Relaxed structures from a DFT study of interstitial Ru in WO3 (P21/c)

They can include metastable forms and reference structures, such as a clean host or a free molecule. Learned potentials proposed many of the starting structures, and made any amorphous part.

A periodic cell (O48RuW16, charge +2), relaxed in HSE06 with forces of up to 0.19 eV/Å left:
65
Lattice="0 -10.3897 0 10.5708 0 0.0118 5.0934 -5.1948 7.7434" pbc="T T T"
O 3.975 -6.812 0.035
O 6.476 -3.504 0.015
O 9.264 -1.589 0.045
O 9.187 -6.843 0.071
O 3.973 -1.637 0.051
O 5.124 -10.289 1.625
O 2.471 -10.503 1.744
O 7.834 -10.51 1.747
O 10.406 -10.229 1.703
W 6.581 -9.221 1.657
W 1.128 -8.995 1.657
O 2.498 -5.338 1.75
O 7.752 -5.27 1.71
O 10.373 -5.051 1.702
O 5.076 -5.035 1.735
W 1.271 -4.031 1.652
W 6.451 -3.877 1.708
W 3.777 -11.653 2.121
O 10.78 -2.432 2.128
W 9.271 -11.815 2.221
O 2.729 -7.95 2.156
O 5.43 -7.688 2.183
O 10.649 -7.578 2.154
W 3.959 -6.628 2.219
W 9.055 -6.481 2.239
O 8.072 -2.755 2.188
O 2.79 -2.744 2.163
O 7.978 -7.916 2.273
O 5.528 -2.38 2.448
O 11.76 -4.191 3.84
O 9.256 -11.42 3.92
O 3.882 -11.245 3.901
O 6.425 -9.712 3.912
O 11.773 -9.368 3.861
O 3.913 -6.265 3.921
O 9.126 -6.131 3.94
O 6.556 -4.362 3.853
Ru 5.771 -11.802 4.429
O 7.501 -12.69 5.446
O 4.854 -13.267 5.474
O 7.588 -7.636 5.51
W 6.462 -3.889 5.51
W 11.703 -3.849 5.539
O 10.184 -13.236 5.62
O 12.851 -12.803 5.578
W 6.463 -9.023 5.599
W 11.699 -8.992 5.551
O 4.95 -8.038 5.609
O 10.18 -7.981 5.568
O 12.898 -7.654 5.62
O 5.314 -5.385 6.041
O 13.196 -5.068 5.999
W 9.148 -11.603 6.085
W 14.263 -11.64 6.132
O 5.388 -10.706 6.101
O 10.642 -10.588 6.066
O 7.991 -10.214 6.054
O 13.2 -10.217 6.143
W 9.118 -6.427 6.085
W 14.396 -6.427 6.09
O 10.592 -5.403 6.059
O 7.935 -5.017 6.083
O 11.75 -14.018 7.713
O 6.365 -13.933 7.685
O 6.442 -8.861 7.674

A periodic cell (O48RuW16, charge +1, net moment 1 μB), relaxed in HSE06 with forces of up to 0.20 eV/Å left:
65
Lattice="0 -10.3897 0 10.5708 0 0.0118 5.0934 -5.1948 7.7434" pbc="T T T"
O 9.21 -7.012 0.044
O 4.032 -6.82 0.014
O 3.98 -1.635 0.045
O 9.285 -1.562 0.042
Ru 0.557 -6.477 0.5
O 2.276 -5.521 1.546
O 2.437 -10.546 1.645
O 10.293 -4.974 1.584
W 1.307 -3.828 1.642
O 7.764 -10.503 1.742
O 5.081 -10.249 1.709
O 10.392 -10.199 1.729
W 1.297 -9.12 1.683
W 6.55 -9.11 1.674
O 7.687 -5.365 1.71
O 5.015 -5.026 1.723
W 6.506 -3.875 1.659
O 7.994 -2.732 2.122
O 10.681 -2.447 2.126
W 3.938 -11.672 2.205
W 9.181 -11.702 2.191
O 2.776 -7.993 2.159
O 5.391 -7.637 2.172
O 10.745 -7.539 2.198
W 3.929 -6.525 2.185
W 9.064 -6.474 2.247
O 2.749 -2.786 2.185
O 5.364 -2.453 2.167
O 8 -7.939 2.288
O 11.823 -9.39 3.823
O 6.547 -4.225 3.821
O 11.793 -4.237 3.81
O 9.191 -11.401 3.901
O 3.899 -11.346 3.921
O 6.437 -9.476 3.878
O 3.851 -6.181 3.889
O 9.143 -6.103 3.932
O 5.011 -13.138 5.483
O 7.709 -12.877 5.545
W 11.748 -9.003 5.524
O 7.688 -7.689 5.519
W 11.75 -3.868 5.508
W 6.501 -3.816 5.505
O 10.299 -13.174 5.558
O 12.98 -12.889 5.564
W 6.477 -9.031 5.552
O 4.986 -7.984 5.599
O 10.278 -7.959 5.553
O 12.972 -7.697 5.601
O 10.664 -10.577 6.019
O 7.967 -10.275 6.035
O 10.576 -5.362 6.05
O 5.305 -5.324 6.031
O 13.175 -5.112 6.022
W 14.408 -11.677 6.051
W 9.179 -11.616 6.067
O 13.273 -10.299 6.056
W 9.112 -6.431 6.1
W 14.442 -6.418 6.083
O 7.878 -5.097 6.101
O 5.43 -10.619 6.28
O 11.712 -13.984 7.719
O 6.358 -13.752 7.697
O 11.661 -8.806 7.69
O 6.496 -8.665 7.691

A periodic cell (O48RuW16, charge +5, net moment 3 μB), relaxed in DD-RSH-CAM with forces of up to 0.13 eV/Å left:
65
Lattice="0 -10.3897 0 10.5708 0 0.0118 5.0934 -5.1948 7.7434" pbc="T T T"
O 1.292 -8.888 0.02
O 6.618 -3.61 0.032
O 9.282 -6.654 0.113
O 9.296 -1.685 0.09
O 3.91 -1.573 0.103
O 7.678 -10.576 1.639
O 2.454 -5.346 1.637
W 1.48 -3.878 1.559
O 5.061 -10.189 1.734
W 1.414 -9.143 1.706
W 6.455 -9.092 1.663
O 7.645 -5.41 1.683
O 5.017 -4.988 1.718
W 6.566 -4.03 1.7
O 2.504 -10.516 1.802
O 10.387 -10.26 1.789
O 10.314 -4.8 1.755
W 9.218 -6.649 2.007
W 9.159 -11.501 2.136
O 2.768 -7.892 2.062
O 5.462 -7.594 2.102
W 4.037 -11.76 2.248
O 8.066 -7.974 2.166
O 10.696 -7.571 2.172
W 3.961 -6.51 2.179
O 2.777 -2.742 2.163
O 5.495 -2.358 2.173
O 10.698 -2.49 2.379
O 8.293 -3.01 2.463
Ru 9.799 -3.868 3.365
O 9.193 -5.682 3.685
O 9.035 -11.284 3.825
O 6.542 -9.405 3.761
O 11.764 -9.267 3.845
O 3.91 -11.465 3.941
O 3.894 -6.278 3.858
O 11.616 -4.318 3.868
O 6.375 -4.174 3.865
O 10.036 -13.311 5.133
W 6.64 -9.094 5.454
W 11.685 -8.974 5.54
O 7.748 -7.722 5.46
O 7.571 -12.911 5.608
O 12.867 -12.907 5.645
O 5.069 -7.998 5.618
O 10.267 -7.881 5.618
W 6.357 -3.815 5.554
O 4.883 -13.154 5.694
O 12.967 -7.71 5.652
W 11.902 -3.971 5.698
O 10.544 -10.585 5.911
O 13.146 -5.15 5.937
W 9.159 -11.718 5.978
O 5.265 -10.505 5.997
O 7.874 -10.365 5.978
O 13.141 -10.323 5.984
O 7.779 -5.162 6.011
W 14.424 -11.535 6.062
W 14.538 -6.658 6.116
O 5.177 -5.369 6.054
O 10.475 -5.298 6.128
W 9.066 -6.385 6.177
O 6.528 -8.743 7.643
O 11.635 -14.002 7.678
O 9.19 -12.056 7.656

A periodic cell (O48RuW16, charge +4, net moment 2 μB), relaxed in DD-RSH-CAM with forces of up to 0.20 eV/Å left:
65
Lattice="0 -10.3897 0 10.5708 0 0.0118 5.0934 -5.1948 7.7434" pbc="T T T"
O 1.274 -8.899 0.004
O 9.277 -6.663 0.1
O 3.909 -1.566 0.072
O 9.326 -1.639 0.066
O 2.464 -5.325 1.635
W 1.418 -3.909 1.563
O 7.696 -10.549 1.659
O 5.068 -10.212 1.737
W 1.385 -9.15 1.694
W 6.445 -9.103 1.683
O 7.674 -5.389 1.688
O 10.298 -4.846 1.728
W 6.609 -3.988 1.688
O 2.518 -10.5 1.784
O 10.409 -10.301 1.802
O 5.057 -5.009 1.764
O 2.742 -7.873 2.037
W 9.216 -6.638 2.038
O 5.44 -7.617 2.123
O 2.715 -2.727 2.146
O 5.436 -2.389 2.139
W 3.987 -11.773 2.237
W 9.133 -11.551 2.15
O 8.045 -7.949 2.174
O 10.675 -7.61 2.152
W 3.962 -6.496 2.174
O 8.191 -2.91 2.316
O 10.671 -2.528 2.41
Ru 9.83 -3.917 3.411
O 9.217 -5.78 3.728
O 9.046 -11.318 3.844
O 6.535 -9.403 3.766
O 11.788 -9.268 3.842
O 3.893 -11.477 3.929
O 3.875 -6.283 3.863
O 11.639 -4.327 3.888
O 6.424 -4.129 3.857
O 10.094 -13.266 5.251
W 6.642 -9.11 5.468
W 11.697 -8.965 5.537
O 7.736 -7.719 5.473
O 7.596 -12.895 5.643
O 5.066 -7.993 5.616
O 10.266 -7.885 5.595
W 6.378 -3.798 5.55
O 4.905 -13.14 5.676
O 12.885 -12.898 5.659
O 12.969 -7.698 5.659
W 11.9 -3.954 5.719
O 10.555 -10.567 5.922
W 9.2 -11.728 5.999
O 5.264 -10.505 5.99
O 7.88 -10.362 5.955
O 13.145 -10.313 5.979
O 5.199 -5.355 6.005
O 7.796 -5.147 5.991
O 13.153 -5.138 5.953
W 14.417 -11.542 6.076
W 14.552 -6.639 6.092
W 9.073 -6.387 6.147
O 10.491 -5.305 6.121
O 6.491 -8.774 7.639
O 11.626 -13.998 7.692
O 9.205 -12.017 7.688
O 11.692 -8.821 7.75

A periodic cell (O48RuW16, charge +3, net moment 1 μB), relaxed in DD-RSH-CAM with forces of up to 0.22 eV/Å left:
65
Lattice="0 -10.3897 0 10.5708 0 0.0118 5.0934 -5.1948 7.7434" pbc="T T T"
O 3.997 -6.641 0.094
O 4.056 -1.621 0.059
O 9.21 -1.534 0.058
W 6.715 -3.92 1.6
O 2.46 -10.526 1.658
O 10.388 -10.21 1.742
W 6.594 -9.179 1.685
W 1.218 -9.123 1.669
O 2.436 -5.34 1.705
O 7.785 -5.315 1.652
W 1.272 -4 1.672
O 7.813 -10.475 1.8
O 5.125 -10.279 1.776
O 10.356 -5.024 1.751
O 5.049 -4.854 1.777
O 8.029 -7.879 2.069
O 5.406 -7.598 2.127
W 3.933 -6.606 2.108
O 10.716 -2.388 2.126
W 9.269 -11.747 2.237
W 3.855 -11.642 2.198
O 2.767 -7.934 2.182
O 10.742 -7.623 2.154
W 9.243 -6.568 2.201
O 8.019 -2.711 2.154
O 2.846 -2.838 2.286
O 5.402 -2.459 2.337
Ru 4.589 -3.849 3.442
O 11.841 -9.408 3.798
O 6.501 -9.265 3.843
O 3.944 -5.878 3.774
O 9.2 -11.457 3.928
O 3.787 -11.281 3.867
O 9.17 -6.286 3.887
O 6.463 -4.301 3.894
O 11.711 -4.115 3.855
O 4.862 -13.212 5.28
W 11.927 -9.109 5.496
W 6.432 -8.958 5.538
O 13.034 -7.723 5.511
O 12.916 -12.889 5.636
O 10.369 -7.984 5.632
O 5.003 -7.871 5.595
W 11.685 -3.783 5.55
O 10.221 -13.124 5.682
O 7.64 -12.889 5.663
O 7.703 -7.689 5.655
W 6.644 -3.949 5.683
O 5.283 -10.542 5.946
W 14.502 -11.709 6.034
O 10.562 -10.498 6.008
O 13.175 -10.362 5.998
O 7.871 -10.298 5.973
O 10.511 -5.342 6.006
O 7.896 -5.131 5.99
O 13.096 -5.134 5.981
W 9.136 -11.539 6.097
W 9.279 -6.617 6.092
W 14.377 -6.371 6.126
O 5.224 -5.278 6.095
O 11.674 -14.084 7.739
O 6.366 -13.985 7.695
O 14.502 -12.026 7.719
O 6.399 -8.827 7.731
O 11.78 -8.786 7.674

A periodic cell (O48RuW16, charge +2), relaxed in DD-RSH-CAM with forces of up to 0.16 eV/Å left:
65
Lattice="0 -10.3897 0 10.5708 0 0.0118 5.0934 -5.1948 7.7434" pbc="T T T"
O 3.971 -6.759 0.021
O 6.471 -3.563 0.025
O 3.985 -1.598 0.041
O 9.262 -1.525 0.037
O 9.183 -6.786 0.065
O 5.162 -10.314 1.651
O 10.446 -10.266 1.746
W 6.585 -9.221 1.66
W 1.113 -8.996 1.657
O 10.418 -5.095 1.743
W 1.272 -4.034 1.659
W 6.437 -3.873 1.713
O 2.509 -10.458 1.762
O 7.862 -10.47 1.795
O 2.537 -5.29 1.799
O 7.792 -5.228 1.757
O 5.112 -5.066 1.772
W 3.767 -11.64 2.109
O 2.689 -7.904 2.111
O 5.385 -7.717 2.133
O 10.602 -7.621 2.115
O 2.748 -2.694 2.122
O 8.037 -2.713 2.144
O 10.733 -2.473 2.089
W 9.263 -11.817 2.217
O 7.941 -7.869 2.23
W 3.95 -6.632 2.216
W 9.042 -6.468 2.243
O 5.498 -2.407 2.404
O 9.252 -11.48 3.912
O 3.902 -11.295 3.876
O 6.426 -9.635 3.92
O 11.775 -9.31 3.87
O 3.915 -6.332 3.913
O 9.124 -6.177 3.939
O 6.559 -4.319 3.869
O 11.751 -4.139 3.855
Ru 5.791 -11.797 4.413
O 4.907 -13.233 5.509
O 7.528 -12.734 5.482
W 6.476 -3.898 5.523
W 11.707 -3.844 5.545
O 12.901 -12.85 5.613
W 6.461 -9.018 5.604
W 11.7 -8.994 5.554
O 10.21 -7.957 5.603
O 7.609 -7.66 5.56
O 10.228 -13.205 5.663
O 4.974 -8.022 5.658
O 12.919 -7.694 5.672
O 10.612 -10.566 6.025
O 7.967 -10.24 6.018
O 5.282 -5.367 6.003
O 10.56 -5.376 6.029
O 13.166 -5.109 5.956
W 9.14 -11.598 6.079
W 14.267 -11.644 6.133
O 5.36 -10.692 6.053
O 13.18 -10.258 6.087
W 9.125 -6.432 6.082
W 14.391 -6.424 6.086
O 7.91 -5.05 6.067
O 11.765 -14.068 7.72
O 6.343 -13.982 7.694
O 6.439 -8.921 7.688

A periodic cell (O48RuW16, charge +1, net moment 1 μB), relaxed in DD-RSH-CAM with forces of up to 0.16 eV/Å left:
65
Lattice="0 -10.3897 0 10.5708 0 0.0118 5.0934 -5.1948 7.7434" pbc="T T T"
O 9.257 -6.913 0.012
O 4.03 -6.753 0.007
O 3.978 -1.582 0.042
O 9.289 -1.495 0.033
Ru 0.608 -6.473 0.516
O 2.331 -5.475 1.6
O 10.347 -5.027 1.636
O 2.466 -10.525 1.688
O 5.118 -10.282 1.741
W 1.3 -9.124 1.698
W 6.555 -9.11 1.677
W 6.51 -3.874 1.665
W 1.315 -3.822 1.651
O 7.795 -10.48 1.795
O 10.424 -10.226 1.783
O 7.733 -5.331 1.757
O 5.063 -5.064 1.775
O 2.756 -7.971 2.124
O 5.369 -7.674 2.12
O 7.976 -2.704 2.066
O 5.343 -2.483 2.118
O 10.658 -2.472 2.082
W 3.945 -11.667 2.189
W 9.182 -11.703 2.189
O 7.991 -7.911 2.218
O 10.724 -7.559 2.159
W 3.933 -6.528 2.183
O 2.73 -2.758 2.152
W 9.073 -6.469 2.251
O 11.814 -9.323 3.835
O 6.555 -4.161 3.829
O 11.772 -4.183 3.822
O 9.184 -11.478 3.894
O 3.909 -11.393 3.902
O 6.436 -9.401 3.879
O 3.86 -6.245 3.881
O 9.138 -6.166 3.933
O 5.04 -13.115 5.519
W 11.737 -8.992 5.531
W 11.746 -3.865 5.514
W 6.493 -3.811 5.51
O 10.336 -13.139 5.609
O 7.73 -12.917 5.607
O 13.008 -12.93 5.592
W 6.469 -9.026 5.555
O 5.011 -7.953 5.636
O 10.303 -7.919 5.595
O 7.71 -7.726 5.57
O 12.992 -7.735 5.658
W 14.391 -11.663 6.019
O 10.606 -10.533 5.975
O 7.916 -10.32 5.99
O 13.217 -10.34 5.993
O 5.257 -5.295 5.989
O 10.523 -5.322 6.018
O 13.132 -5.156 5.972
W 9.167 -11.613 6.062
W 9.098 -6.422 6.099
W 14.434 -6.414 6.078
O 7.832 -5.141 6.064
O 5.365 -10.588 6.213
O 11.723 -14.049 7.727
O 6.358 -13.822 7.72
O 11.651 -8.874 7.701
O 6.485 -8.731 7.699

A periodic cell (O48RuW16, charge +6, net moment 2 μB), relaxed in HSE06 with forces of up to 0.31 eV/Å left:
65
Lattice="0 -10.3897 0 10.5708 0 0.0118 5.0934 -5.1948 7.7434" pbc="T T T"
O 6.564 -3.563 0.012
O 4.027 -1.649 0.021
O 9.302 -6.725 0.107
O 1.504 -8.7 0.214
O 9.221 -1.566 0.153
Ru 3.308 -8.972 0.419
O 4.698 -9.894 1.308
O 2.392 -10.463 1.584
W 6.717 -9.053 1.663
O 2.475 -5.451 1.67
O 4.955 -4.935 1.734
W 1.313 -4.074 1.673
W 6.342 -3.775 1.744
O 7.559 -10.601 1.776
O 10.198 -10.13 1.769
O 7.609 -5.31 1.754
O 10.309 -5.01 1.813
O 2.885 -8.028 2.149
O 8.094 -7.961 2.126
O 5.464 -7.487 2.127
O 2.703 -2.739 2.148
O 5.422 -2.249 2.113
W 9.19 -1.512 2.058
W 3.734 -11.695 2.152
W 11.512 -9.052 2.16
W 9.003 -6.292 2.239
O 10.673 -2.441 2.173
O 10.668 -7.532 2.312
W 4.005 -6.506 2.343
O 8.003 -2.811 2.258
O 3.824 -11.355 3.835
O 6.4 -9.284 3.801
O 6.448 -4.257 3.846
O 11.894 -4.224 3.815
O 9.197 -11.291 3.869
O 11.795 -9.443 3.928
O 3.926 -6.204 4.028
O 8.976 -6.095 3.97
O 10.291 -13.162 5.448
O 7.61 -12.832 5.429
W 6.424 -8.972 5.52
W 6.527 -3.843 5.532
W 11.756 -3.807 5.499
O 12.987 -12.857 5.599
O 10.266 -8.028 5.61
O 7.605 -7.59 5.624
O 5.011 -13.255 5.731
W 9.145 -11.523 5.659
O 4.923 -7.982 5.689
O 12.933 -7.648 5.672
W 11.933 -9.07 5.779
O 5.291 -10.586 5.973
O 7.895 -10.289 6.005
O 10.634 -5.391 5.988
W 14.502 -11.737 6.138
O 13.204 -10.279 6.082
W 9.284 -6.6 6.05
W 14.503 -6.347 6.149
O 13.302 -5.057 6.056
O 10.556 -10.59 6.162
O 5.455 -5.413 6.164
O 8.116 -4.735 6.481
O 9.008 -12.64 7.578
O 11.778 -13.989 7.695
O 6.392 -8.897 7.734

A periodic cell (O48RuW16, charge +6, net moment 2 μB), relaxed in DD-RSH-CAM with forces of up to 0.17 eV/Å left:
65
Lattice="0 -10.3897 0 10.5708 0 0.0118 5.0934 -5.1948 7.7434" pbc="T T T"
O 1.297 -3.755 0.023
O 4.094 -1.63 0.01
O 9.307 -6.686 0.096
O 9.214 -1.516 0.13
O 1.483 -8.645 0.212
Ru 3.246 -9.123 0.464
O 2.432 -10.475 1.52
O 4.805 -9.962 1.451
W 6.656 -9.105 1.655
O 2.477 -5.436 1.744
W 1.306 -4.074 1.7
W 6.361 -3.843 1.708
O 7.6 -10.57 1.8
O 10.249 -10.153 1.772
O 7.623 -5.287 1.768
O 4.973 -4.965 1.764
O 10.332 -5.044 1.865
W 9.187 -1.527 2.007
W 11.5 -9.02 2.128
O 2.878 -8.06 2.124
O 8.023 -7.914 2.105
O 5.43 -7.5 2.083
O 2.707 -2.698 2.097
O 10.653 -2.451 2.134
O 5.436 -2.315 2.129
W 3.835 -11.727 2.162
O 7.993 -2.794 2.188
O 10.614 -7.549 2.302
W 3.987 -6.538 2.328
W 8.984 -6.325 2.257
O 3.837 -11.38 3.826
O 9.187 -11.333 3.837
O 6.42 -9.234 3.841
O 11.865 -4.128 3.838
O 11.821 -9.39 3.891
O 6.472 -4.227 3.874
O 3.919 -6.283 4.016
O 8.955 -6.13 3.969
O 7.649 -12.852 5.464
W 6.437 -8.952 5.543
W 6.522 -3.809 5.539
W 11.753 -3.778 5.523
O 10.3 -13.12 5.559
O 13.002 -12.878 5.647
W 9.139 -11.501 5.611
O 10.303 -7.993 5.591
O 5.032 -13.201 5.713
W 11.938 -9.08 5.738
O 4.965 -7.942 5.731
O 12.957 -7.687 5.71
O 7.636 -7.606 5.678
O 5.257 -10.546 5.966
O 7.873 -10.308 5.98
O 13.171 -10.311 6.031
W 9.305 -6.603 6.049
O 10.598 -5.356 5.954
O 13.269 -5.086 6.004
W 14.507 -11.712 6.144
O 10.529 -10.539 6.077
W 14.498 -6.331 6.117
O 5.405 -5.362 6.137
O 8.076 -4.764 6.521
O 8.977 -12.483 7.627
O 11.754 -14.035 7.704
O 11.628 -8.823 7.735

A periodic cell (O48RuW16, charge +3, atomic moments summing to 1 μB), relaxed in r2SCAN with forces of up to 0.17 eV/Å left:
65
Lattice="0 -10.3897 0 10.5708 0 0.0118 5.0934 -5.1948 7.7434" pbc="T T T"
O 3.978 -6.861 0.036
O 6.469 -3.462 0.011
O 9.278 -1.626 0.036
O 9.163 -6.905 0.099
O 3.99 -1.673 0.062
O 5.079 -10.247 1.602
W 6.562 -9.207 1.628
O 2.4 -10.547 1.705
O 7.783 -10.533 1.686
O 10.352 -10.178 1.67
W 1.113 -8.972 1.657
O 2.436 -5.38 1.677
O 7.702 -5.32 1.667
O 5.027 -4.989 1.725
O 10.308 -5.014 1.69
W 1.242 -4.04 1.655
W 6.466 -3.892 1.703
W 3.736 -11.65 2.09
W 9.266 -11.8 2.218
O 2.754 -7.992 2.178
O 5.454 -7.657 2.241
O 10.672 -7.529 2.199
W 3.954 -6.625 2.212
O 2.804 -2.785 2.17
O 8.092 -2.782 2.206
O 10.801 -2.393 2.165
O 7.994 -7.953 2.332
W 9.043 -6.496 2.266
O 5.57 -2.335 2.506
O 11.78 -4.235 3.815
O 9.224 -11.355 3.918
O 3.889 -11.209 3.882
O 11.781 -9.407 3.854
O 3.862 -6.203 3.913
O 6.58 -4.386 3.854
O 6.456 -9.807 3.975
O 9.108 -6.077 3.965
Ru 5.794 -11.777 4.329
O 4.905 -13.19 5.408
O 7.503 -12.676 5.391
O 12.848 -12.769 5.527
W 11.693 -9.007 5.55
O 4.91 -8.034 5.543
O 10.144 -8.007 5.534
O 7.559 -7.582 5.5
W 6.511 -3.936 5.531
W 11.687 -3.832 5.517
O 10.169 -13.248 5.553
W 6.442 -8.974 5.645
O 12.856 -7.614 5.595
O 5.327 -5.37 6.039
W 9.117 -11.586 6.085
O 5.379 -10.762 6.052
O 10.66 -10.608 6.079
O 7.996 -10.181 6.126
W 9.156 -6.447 6.083
W 14.361 -6.41 6.08
O 10.635 -5.422 6.082
O 7.98 -4.982 6.133
O 13.215 -5.014 6.059
W 14.227 -11.644 6.171
O 13.218 -10.176 6.208
O 6.375 -8.821 7.647
O 6.359 -13.879 7.676
O 11.721 -13.938 7.689
